DFT results

DFT (LDA) run on rhombohedral InSnPBr (No. 160), Sn_P×, 28-atom simulation cell, with respect to the elemental phases (remark: doubtful: it includes the strain energy of another functional's geometry) finished: formation energy = 0.48 eV
DFT (r2SCAN) run on palladium disulfide, V_Pd× in a sheet, sulfur-rich, 24 atoms/cell finished: formation energy = 1.74 eV
DFT (PBE) run on FeSi-type ruthenium monosilicide, (001) surface plane, thickness t = 9.3 Å finished: work function = 4.60 eV
DFT (r2SCAN) run on pyrite-type PtBi2 (Pa-3), neutral Bi interstitial, 24-atom cell finished: density of states within about 0.4 eV of the Fermi level = 0.393 states/eV per atom
DFT (LDA) run on rhombohedral yttrium orthoaluminate (No. 167), (11-20) surface plane, thickness t = 10.5 Å finished: electron affinity = 2.67 eV
MEAM (force field) run on wurtzite aluminum nitride (No. 186), (10-10) surface plane, thickness t = 10.8 Å finished: surface energy = 1.61 J/m²
EAM (force field) run on L12-ordered AgAu3 finished: shear modulus (Hill average) = 32.22 GPa, Young's modulus (Hill average) = 90.43 GPa, energy of mixing from Au and Ag in the Fm-3m structure = -3.974 meV/atom
DFT (PBE) run on monoclinic Ni-Al compound NiAl2 (No. 11), (010) surface plane, thickness t = 5.6 Å finished: work function = 4.16 eV
DFT (r2SCAN) run on monoclinic TaMoSe4 (tantalum molybdenum selenide) (No. 8), freestanding sheet, 1 ML finished: work function = 5.56 eV
vdW-DF-C09 run on monoclinic Mg2Zn4S3Te3 (No. 8) finished: electron effective mass = 0.18 electron masses
PBE+D3(BJ) run on trigonal WSSe (No. 156), As_Se (site 2 of 4), substitution level 1/12 (remark: doubtful) finished: net spin moment of the cell = 0.249 μB, largest spin moment on one atom = 0.033 μB
DFT (PBE) run on LiFeP (P4/nmm), (100) surface, 9.2 Å film (remark: doubtful) finished: mean distance to the nearest neighbour = 2.321 Å, distance between the film's outermost nuclei = 7.396 Å, shortest distance between two atoms = 2.138 Å
HSE06@PBE run on rhombohedral CsNaCl2 (cesium sodium chloride) (No. 166), (11-20) surface plane, thickness t = 8.9 Å finished: computed band gap = 5.69 eV
PBEsol+D3 run on AlB5P5N (P31m) finished: hole mass (harmonic mean over directions) = 0.384 m_e
DFT (PBEsol) run on cubic Mo4GaSe8 (molybdenum gallium selenide) (No. 216) finished: volume = 19.9 Å³ per atom; vs measured: volume = 20.17 Å³/atom (diffraction)
DFT (r2SCAN) run on L12 La3In (No. 221), (111) surface plane, thickness t = 5.9 Å finished: work function = 3.11 eV
PBE+D3(BJ) run on cubic silver(I) oxide (remark: doubtful: so small a gap may close between the k-points) finished: computed band gap = 0.05 eV; vs measured: band gap = 1.2 eV (300 K)
PBE+D3(BJ) run on monoclinic Ge2SiP3 (No. 8) finished: mean spacing of the layers = 6.094 Å
DFT (PBE) run on orthorhombic CaMgTi4O8 (calcium magnesium titanium oxide) (No. 38) finished: density of states within about 0.4 eV of the Fermi level = 0.429 states/eV per atom, spin polarisation near the Fermi level = 6.26 %, largest spin moment on one atom = 0.087 μB, energy of mixing from CaTi2O4 and MgTi2O4 in the Cmcm structure = 10.28 meV/atom
DFT (PBEsol) run on orthorhombic Pd3P (palladium phosphide) (No. 62), (010) surface plane, thickness t = 7.4 Å finished: surface energy = 1.49 J/m²
HSE06@PBE run on LaSi2NbO8 (I-4m2) finished: computed widest gap near the Fermi level = 4.330 eV, computed gap between filled and empty levels = 4.330 eV
vdW-DF-cx run on monoclinic Co-Ag-Cu compound Co2AgCu (No. 8), (010) surface plane, thickness t = 6.5 Å finished: work function = 4.29 eV
DFT (PBE) run on distorted antiperovskite Ca3NAs, (001) surface plane, thickness t = 13.3 Å finished: ionization energy = 1.21 eV
DFT (PBEsol) run on tetragonal hafnia finished: formation energy = -3.64 eV per atom; vs measured: HfO2 (phase not stated): formation enthalpy = -1113.7 kJ/mol
PW91 run on monoclinic CSi7 (No. 8), (010) surface plane, thickness t = 5.4 Å finished: density of states within about 0.2 eV of the Fermi level = 0.214 states/eV per atom
DFT (PBE) run on monoclinic Sc2AlN3 (scandium aluminum nitride) (No. 12), O_N (site 4 of 4), doped with 8.33% oxygen finished: lattice constant a = 16.25 Å, lattice constant b = 3.131 Å, lattice constant c = 5.392 Å, mean distance from the doped site to its 6 nearest neighbours = 2.315 Å, change in volume per atom = 1.243 %
PET-OMat-S (machine-learned potential) run on rhombohedral LiFe6Ge4 (lithium iron germanide) (No. 166) finished: volume = 12.9 Å³ per atom; vs measured: volume = 13.13 Å³/atom (diffraction)
DFT (PBE) run on cubic Sn3SiC4 (No. 215) finished: computed band gap = 1.60 eV
DFT (PBE) run on tetragonal CaMnSi (calcium manganese silicide) (No. 129) finished: lattice constant a = 3.935 Å, lattice constant c = 7.740 Å; vs measured: a = 4.181, c = 7.143 Å (diffraction)
DFT (r2SCAN) run on SnSiO4 (C2) finished: mean distance from Sn to its 4 nearest neighbours = 1.947 Å
DFT (PBEsol) run on rhombohedral InAlN2 (indium aluminum nitride) (No. 160), Pb_Al, substitution level 1/7 finished: substitution energy = 4.26 eV
HSE06+D3(BJ)-ATM run on Ga4TeSe3 (P3m1) finished: computed band gap = 1.26 eV